Computed values

According to LDA (VWN), Ag₂RuBr₆ [R-3] has a largest atomic spin magnetic moment of 0.949 μ_B.

According to HISS, Mn2CoS2O4 [Cm] (-0.8% uniaxial strain along [010]) has a largest atomic spin magnetic moment of 2.956 μ_B.

At the r2SCAN meta-GGA level, Pr₂Hf₂O₅S₂ [I4/mmm] shows a largest atomic spin magnetic moment of 1.851 μ_B.

At the r2SCANh level, γ-Na₂UF₆ shows a largest atomic spin magnetic moment of 1.980 μ_B.

At the HSE06 hybrid DFT level, LiMgFeO3 [Imm2] (-0.75% uniaxial strain along [001]) shows a largest atomic spin magnetic moment of 4.163 μ_B.

At the DFT (PBEsol) level, Sc3Ag3ReSe8 [R-3m] shows a largest atomic spin magnetic moment of 1.678 μ_B.

According to HSE06 hybrid DFT, MgMn₂Cl₆ [C2/m] (remark: not the ground state) has a largest atomic spin magnetic moment of 4.612 μ_B.

When Pb2FeTaO6 (alloy, R3m) is measured, the ordered moment is 3.08 μB (for Fe, 10 K, neutron powder diffraction). According to r2SCAN+SOC, Pb₂FeTaO₆ [Pmm2] (remark: not the ground state) has a largest atomic spin magnetic moment of 4.122 μ_B and a maximum on-site orbital magnetic moment (absolute value) of 0.013 μ_B.

At the DFT-LDA level, Mn2SnSe4 [I-42m] shows a largest atomic spin magnetic moment of 3.567 μ_B and an orientationally averaged effective hole mass (harmonic average) of 1.065 m0.

According to r2SCAN+D3(BJ), C12H24MnN6O2S4 [P21/c] (at 2 GPa) has a largest atomic spin magnetic moment of 4.301 μ_B.

According to PBEsol+SOC, β-O [R-3m] has a largest atomic spin magnetic moment of 0.805 μ_B and a maximum on-site orbital magnetic moment (absolute value) of 0.000 μ_B.

At the HSE06+D3(BJ) level, ReF6 [R-3] (at 1 GPa) shows a largest atomic spin magnetic moment of 0.533 μ_B.

According to r2SCAN meta-GGA, CaTiF5 [C2/c] has a largest atomic spin magnetic moment of 0.756 μ_B.

According to r2SCAN meta-GGA, Y₆IrO₁₂ [R-3] (+4.5% uniaxial deformation along [0001], cell otherwise fixed) has a largest atomic spin magnetic moment of 1.682 μ_B, an E_strained − E_unstrained of 18.46 meV per atom and an applied uniaxial stress (σ > 0 for tension) of 9.292 GPa.

According to DFT-LDA, Ca₂MnO₃ [Immm] (uniaxial strain ∥ [010]: +2.4%) has a largest atomic spin magnetic moment of 4.285 μ_B.

According to r2SCAN meta-GGA, BaMn₃O₆ [C2/m] has a largest atomic spin magnetic moment of 3.640 μ_B.